First-principles data

According to TPSS, CaY2P in R-3m has a formation energy of -0.80 eV atom⁻¹. According to LDA, Cu2SnSiS4 in I-42m (remark: doubtful: it includes the strain energy of another functional's geometry) has a formation energy of -0.48 eV atom⁻¹. At the LDA level, NbVO5 in Ama2 (remark: doubtful: it includes the strain energy of another functional's geometry) shows a formation energy of -2.72 eV atom⁻¹. At the RPA@r²SCAN level, CsHF2 in R-3m shows a formation energy of -2.33 eV atom⁻¹. As measured, CsHF2 (I4/mcm) has a formation enthalpy of -923.9 kJ/mol (298.15 K, evaluated thermochemical table). At the SCAN level, Ti2Os in P-3m1 (remark: doubtful: it includes the strain energy of another functional's geometry) shows a formation energy of -0.66 eV atom⁻¹. At the HSE06 level, Sr2Zn3 in P-3m1 (remark: doubtful: it includes the strain energy of another functional's geometry) shows a formation energy of -0.15 eV atom⁻¹. According to r²SCAN-L, Na2AlGaS4 in I-42m has a formation energy of -1.21 eV atom⁻¹. At the r²SCAN+rVV10 level, Mg3Ta2O8 in R-3m shows a formation energy of -3.03 eV atom⁻¹. At the SOGGA11 level, Ta4W4CuRu in Cmmm shows a formation energy of -0.07 eV atom⁻¹. According to PBEsol, LaY2Si6 in R-3m has a formation energy of -0.64 eV atom⁻¹. According to BEEF-vdW, RbGeH2 in C2 has a formation energy of -0.15 eV atom⁻¹. At the r2SCAN level, Y2InBiO7 in Ama2 shows a formation energy of -2.50 eV atom⁻¹. At the RPA@r²SCAN level, LiRuF6 in P312 shows a formation energy of -2.04 eV atom⁻¹. At the LDA level, In2GaAsSb2 in P-4m2 (remark: doubtful: it includes the strain energy of another functional's geometry) shows a formation energy of -0.13 eV atom⁻¹. According to LDA, Pb2IrRhN2 in Pmmm has a formation energy of 0.32 eV atom⁻¹. At the r2SCAN level, Hf2GaC in R-3m shows a formation energy of -0.85 eV atom⁻¹. According to SCAN+rVV10, MgSiO3 post-perovskite in Cmcm has a formation energy of -2.96 eV atom⁻¹. Experimentally, MgSiO3 (enstatite, Pbca) has a formation enthalpy of -1546.8 kJ/mol (298 K). At the rSCAN level, BaPt4Ga in F-43m (remark: doubtful: it includes the strain energy of another functional's geometry) shows a formation energy of -0.50 eV atom⁻¹. According to LDA, Hf2SSe3 in Pm (remark: doubtful: it includes the strain energy of another functional's geometry) has a formation energy of -1.41 eV atom⁻¹. At the MACE-MPA-0 (machine-learned potential) level, TiPtPd2 in P4/mmm shows a formation energy of -0.72 eV atom⁻¹. At the MACE-MPA-0+D3(BJ) (machine-learned potential) level, KBe4As3 in P4/mmm shows a formation energy of -0.22 eV atom⁻¹. At the PBEsol level, VCr2 in C2/m shows a formation energy of -0.08 eV atom⁻¹. According to LAK, LaCuAl6 in P4/mmm (remark: doubtful: it includes the strain energy of another functional's geometry) has a formation energy of -0.32 eV atom⁻¹. According to r²SCAN+rVV10, Ba2ZrPbO6 in I4/m has a formation energy of -2.84 eV atom⁻¹. According to PBEsol, CdZnTe2 in I-42d has a formation energy of -0.39 eV atom⁻¹. According to mBEEF, NaLiSc2Te4 in I-4 has a formation energy of -1.18 eV atom⁻¹. At the rSCAN level, IrCu2Al4 in Cmmm (remark: doubtful: it includes the strain energy of another functional's geometry) shows a formation energy of -0.53 eV atom⁻¹. According to LDA, Pd4ZnCuAl2 in Cmmm (remark: doubtful: it includes the strain energy of another functional's geometry) has a formation energy of -0.71 eV atom⁻¹. According to r2SCAN, Au2InSn in I-4m2 has a formation energy of 0.02 eV atom⁻¹. According to RPA@r²SCAN, Ba2CdO3 in P-3m1 has a formation energy of -2.22 eV atom⁻¹. At the r2SCAN level, LaCoSn5 in P4/mmm shows a formation energy of -0.24 eV atom⁻¹. According to PBEsol, CaMn2P2 in P21/m (remark: doubtful) has a formation energy of -0.73 eV atom⁻¹.